{"compound": "Ga2SeS", "space_group": "R3m", "system": "+2.25% shear strain between [1-100] and [0001]", "method": "PBE+D3(BJ)", "electron effective mass m* [m₀]": 0.15}
{"compound": "hexagonal MoSSe", "space_group": "No. 186", "method": "PBE", "remark": "doubtful: it includes the strain energy of another functional's geometry", "total-energy difference E − E(ordered P-6m2) [meV atom⁻¹]": -5.168}
{"compound": "GdBi", "space_group": "Fm-3m", "system": "-0.8% biaxial strain in the (111) plane", "method": "LDA", "magnetic moment per atom [Bohr magnetons per atom]": 3.52}
{"compound": "A-type Lu2O3", "space_group": "No. 164", "method": "PET-OMat-S (machine-learned potential)", "remark": "without LO-TO splitting", "highest Γ-point phonon frequency [cm⁻¹]": 526, "expt.": "Lu2O3 (Ia-3): highest zone-centre phonon 612 cm⁻¹ (Raman)"}